First-principles data

At the HSE06 level, ZnY2Pd3 in P4/mmm, tetragonal shows a lowest zone-centre optic mode frequency (negative when imaginary) of 59.40 cm⁻¹.

At the HSE06 level, Sc4WMn5 in P4/mmm (spins ferromagnetic) shows a DOS within ~0.4 eV of E_F of 0.461 states/eV per atom, a DOS spin polarization near E_F of -18.50 % and a maximum spin magnetic moment on a single atom of 3.870 μB.

At the optPBE-vdW level, Co2Pt3Ni2 in Cm (remark: doubtful: it includes the strain energy of another functional's geometry) shows an E_f of 0.0 eV atom⁻¹.

At the HSE06 level, K6Fe2O5 in Cm (+1.6% uniaxial strain along [001]) shows a calculated minimum direct energy gap of 2.846 eV and a uniaxial tensile stress (negative in compression) of 0.495 GPa.

At the PBEsol level, rock-salt barium monosulfide (+0.8% (111) biaxial strain) (remark: without LO-TO splitting) shows a highest-frequency Γ mode without LO–TO splitting of 144 cm⁻¹. Experiment gives unstrained BaS (Fm-3m) a highest zone-centre phonon of 150 cm⁻¹ (infrared reflection TO mode).

At the PBEsol level, GdPt3Ge in P4mm, tetragonal shows a B_0 of 134 GPa.

At the PBEsol level, CoIn8 in P-62m shows a mean atomic volume of 23 Å^3/atom.

According to r²SCAN, NaCdF3 in R3c, rhombohedral has a median energy of optical excitations of 12.83 eV.

At the r²SCAN+SOC level, Hf2IrGa3 in R-3m, rhombohedral (remark: doubtful: it includes the strain energy of another functional's geometry) shows an E_f of -0.6 eV atom⁻¹.

According to EV93, scheelite-type barium molybdate(VI) (under uniaxial strain of +1.5% in the [100] direction) has a calculated bandgap of 4.3 eV. Experiment gives unstrained BaMoO4 (scheelite, I41/a) an optical gap of 4.5 eV (powder, ball-milled 5 h at 500 rpm, crystallite size 24 nm, UV-Vis absorption).

At the r²SCAN level, β1-Cu3Al (-1.5% (110) biaxial strain) shows a density of 7.624 g/cc, an average distance from each atom to its closest neighbor of 2.467 Å, a shortest Al–neighbor distance in the first coordination shell of 2.467 Å, a maximum first-shell Al–neighbour separation r_max of 2.508 Å and a (110) out-of-plane strain of 0.980 %.

At the PBEsol level, YScMg6 in P4/mmm, tetragonal shows a mean atomic volume of 24 Å^3/atom.

According to GW (G₀W₀@HSE06), ordered Cd0.75Zn0.25Se0.25Te0.75 in P3m1, trigonal has a calculated minimum direct energy gap of 1.672 eV.

At the rev-vdW-DF2 level, antimony(V) chloride (SbCl5) in P63/mmc, hexagonal (remark: doubtful) shows a harmonic mean of the directional hole effective masses of 3.849 m0.

At the r²SCAN level, KTl3I4 in Cmmm, orthorhombic (remark: doubtful) shows a harmonic mean of the directional hole effective masses of 0.403 m0.

According to SCAN, Mg2La3Sn in Cmmm has a DOS within ~0.2 eV of E_F of 0.927 states/eV per atom.

According to LAK, Ru4Pt in Immm, orthorhombic has a DOS within ~0.2 eV of E_F of 0.800 states/eV per atom.

According to r²SCAN, PdCoSi4 in R-3m, rhombohedral has an E_f of -0.3 eV atom⁻¹.

At the MACE-MPA-0 (machine-learned potential) level, Sc2Ti2BiSb in I4mm, tetragonal shows a mean atomic volume of 22 Å^3/atom.

According to PBEsol, PbHgSSe in P3m1 has a calculated bandgap of 0.5 eV.

According to rMS-RPBEl, Pb2CdZnSe4 in Pm has an effective mass of electrons of 0.54 m0.

At the r²SCANh level, C10H22Cl4Se2Sn in C2/c (at 0.5 GPa) shows a calculated minimum direct energy gap of 3.973 eV.

At the PBEsol level, ZrHf4Co in P4/mmm, tetragonal shows a mean atomic volume of 19 Å^3/atom.

At the BEEF-vdW level, ScTa3 in Fm-3m, cubic shows a mean atomic volume of 19 Å^3/atom.

According to SCAN, SnGe4Pb in P3m1, trigonal has a calculated bandgap of 0.0 eV.

At the MACE-MPA-0 (machine-learned potential) level, MoCoPd2 in P4/mmm, tetragonal shows a Voigt–Reuss–Hill shear modulus of 105.1 GPa, a modulus of elasticity (Hill average) of 270.4 GPa, a c11 of 322.6 GPa, a c12 of 165.1 GPa, a c13 of 149.1 GPa and a c33 of 326.0 GPa.

According to PET-OMat-S (machine-learned potential), Sc3CoAl3Ge2 in P-62m, hexagonal has an E_f of -0.7 eV atom⁻¹.

According to SOGGA, Ni3O2 in Cmcm, orthorhombic has a net magnetization of 0.5 Bohr magnetons per atom.

At the HSE06 level, V3Fe in Pm-3n, cubic shows a calculated bandgap of 0.0 eV.

At the PBEsol level, germanium(IV) selenide (GeSe2) in Fdd2, orthorhombic (+1.2% (100) biaxial strain) shows a calculated bandgap of 1.4 eV. In the lab, unstrained GeSe2 (amorphous) shows an optical gap of 2.18 eV (298 K, Tauc gap).

According to HSEsol, MgScTa in I4mm, tetragonal has a calculated bandgap of 0.0 eV.

According to PBEsol, BaCo2Si in P63/mmc, hexagonal (-3.6% (0001) biaxial strain) has an a-axis lattice constant of 3.881 Å, a lattice parameter c of 11.23 Å, a density of 6.419 g/cc, an average distance from each atom to its closest neighbor of 2.479 Å, a shortest Co–neighbor distance in the first coordination shell of 2.263 Å and a maximum first-shell Co–neighbour separation r_max of 2.329 Å.